DFT results

Crystal; Symmetry; observed; Theory; Result
Si: the Si(001) surface with 1 B, 1 P and 3 H added, and 1 Si removed, structure 4639b2; -; -; PBEsol; energy difference ΔE with respect to the starting configuration -0.19 eV
TlCu3O2; R-3m, rhombohedral; -; r2SCAN+rVV10; calculated energy band gap 0.2 eV
Ni3ZnB2; C2/m, monoclinic; volume 9.49 Å³/atom (293 K, diffraction); r2SCAN; V/N 9 Å^3/atom
beta-silver iodide; -; volume 34.03 Å³/atom (diffraction); r2SCAN+rVV10; V/N 35 Å^3/atom